First-principles data

Compound; Space group; Case; Functional; Remark; Result; observed
ordered Mg0.75Zn0.25Se; P4/mmm; -; MACE-MPA-0 (machine-learned potential); -; "shear modulus (Hill average) 40.52 GPa; Young's modulus (Hill average) 100.2 GPa; elastic constant C11 121.2 GPa; elastic constant C12 35.02 GPa; elastic constant C13 36.83 GPa; elastic constant C33 110.1 GPa"; -
gallium aluminum antimonide (GaAl2Sb3); I-4m2; +1% uniaxial strain along [001], other dimensions held; PBE0; -; theoretical band gap 2.1 eV; -
FeOCl-type TiNBr; -; -; LDA+U; doubtful; mean electron effective mass 0.42 m_e; -
rock-salt PbTe; -; -; DFT (PBE); -; theoretical band gap 0.7 eV; band gap = 0.29 eV (bulk)
potassium indium telluride (KInTe2); I4/mcm; on the lattice of TlInTe2; DFT-LDA; -; hole mass (harmonic mean over directions) 0.508 m_e; -
Co-Pt-Ni compound CoPt2Ni; R-3m; -; PET-OMat-S (machine-learned potential); -; lowest optical phonon at the zone centre (negative if imaginary) 56.12 cm⁻¹; -
nickel oxide (NiO); -; freestanding sheet, +2% biaxial strain in its plane; MS2; -; "density of states within about 0.2 eV of the Fermi level 0.528 states/eV per atom; spin polarisation near the Fermi level -47.15 %; largest spin moment on one atom 1.126 μB; energy relative to the unstrained cell 17.12 meV/atom; mean in-plane stress, positive in tension 3.703 N/m"; -
magnesium zinc oxide (Mg2ZnO3); P-3m1; +2.4% biaxial strain in the (0001) plane; PBE0@PBE; -; theoretical smallest direct gap 5.381 eV; -
niobium chromium carbide (NbCr3C4); Pmmm; -; PET-OMat-S (machine-learned potential); without LO-TO splitting; highest zone-center phonon frequency 708 cm-1; -
titanium selenide (TiSe2); Pa-3; at 2 GPa; PBE+D3(BJ); -; "density of states within about 0.4 eV of the Fermi level 0.734 states/eV per atom; enthalpy relative to the octahedral (1T) structure 287.2 meV/atom"; -
zinc-blende InAs; F-43m; -; DFT (PBE); -; bulk modulus 48 GPa; bulk modulus = 57.9 GPa (from measured elastic constants)
ordered Mg0.5Hg0.5Se; R3m; -2% biaxial strain in the (10-10) plane; HSE06@PBE; -; theoretical band gap 1.1 eV; -
tantalum tungsten titanium carbide (TaWTi6C8); P2/m; -2.25% uniaxial strain along [010], other dimensions held; DFT (PBEsol); -; "mean distance to the nearest neighbour 2.131 Å; shortest distance from C to its first shell of neighbours 2.117 Å; longest distance from C to its first shell of neighbours 2.185 Å"; -
lacunar spinel Mo4AlS8; F-43m; -; r2SCAN meta-GGA; -; net magnetic moment 0.1 μB/atom; -
α-cristobalite SiO2; -; at 6 GPa; PBE+D3(BJ)-ATM; without LO-TO splitting; highest zone-center phonon frequency 1118 cm-1; SiO2 (P41212) at ambient pressure: highest zone-centre phonon = 1196 cm⁻¹ (powder, infrared spectroscopy)
Mg2TiSiO6; Cm; -; AM05; without LO-TO splitting; highest zone-center phonon frequency 975 cm-1; -
copper sulfide (Cu2S); Pn-3m; -; DFT-LDA; -; volume 19 Å³/atom; Cu2S (P43212): volume = 15.02 Å³/atom (diffraction)
Mg2ZrO4; Imma; -; DFT (PBEsol); -; formation energy -3.1 eV/atom; -
double perovskite Ba2YTaO6; Fm-3m; -; LAK; -; formation energy -3.6 eV/atom; -
AgInAsCl; P3m1; -2% biaxial strain in the (0001) plane; r²SCAN+rVV10; -; theoretical band gap 0.6 eV; -
ordered Hf0.5Zr0.5O2; P21; -1.6% biaxial strain in the (100) plane; DFT (PBE); -; "longest distance from Hf to its first shell of neighbours 2.239 Å; strain normal to the (100) plane 1.178 %"; -
CuAu-ordered Ga2PAs; P-4m2; -; SCAN; doubtful: the result may have an error that comes from the set-up or the analysis; lowest optical phonon at the zone centre (negative if imaginary) 174.6 cm⁻¹; -
Ca5As3H; P63/mcm; +2% biaxial strain in the (0001) plane, other dimensions held; DFT (PBE); -; "hole mass (harmonic mean over directions) 0.208 m_e; energy relative to the unstrained cell 7.837 meV/atom; mean in-plane stress, positive in tension 2.666 GPa"; -
beta-LaSc3B4O12; -; -; r2SCAN meta-GGA; -; theoretical band gap 4.9 eV; -
scandium indium gallium nitride (Sc3InGaN5); I4mm; +0.5% uniaxial strain along [001]; revPBE; -; theoretical band gap 0.5 eV; -
niobium platinum telluride (NbPtTe4); P2/m; -; r2SCAN meta-GGA; -; density of states within about 0.2 eV of the Fermi level 0.608 states/eV per atom; -
NiAg3; Pm-3m; -; DFT (PBE); -; formation energy 0.2 eV/atom; -
hafnium titanium aluminum carbide (Hf3TiAl2C2); P3m1; +1.5% biaxial strain in the (10-10) plane, other dimensions held; DFT (PBEsol); -; "density of states within about 0.2 eV of the Fermi level 0.316 states/eV per atom; energy relative to the unstrained cell 7.109 meV/atom; mean in-plane stress, positive in tension 4.915 GPa"; -
K2PO3F; Pnma; +1.2% uniaxial strain along [100]; HSE06@PBE; -; theoretical band gap 6.4 eV; -
tantalum niobium molybdenum phosphide (TaNbMoP3); P-6; -; DFT (PBEsol); -; theoretical band gap 0.0 eV; -
Li2TaSbO6; R3; +4.5% shear strain between [0001] and [11-20]; DFT (PBEsol); -; theoretical band gap 3.0 eV; -
scandium aluminum gallium oxide (Sc2AlGaO6); Cm; at 4 GPa; DFT (PBEsol); doubtful; hole mass (harmonic mean over directions) 1.587 m_e; -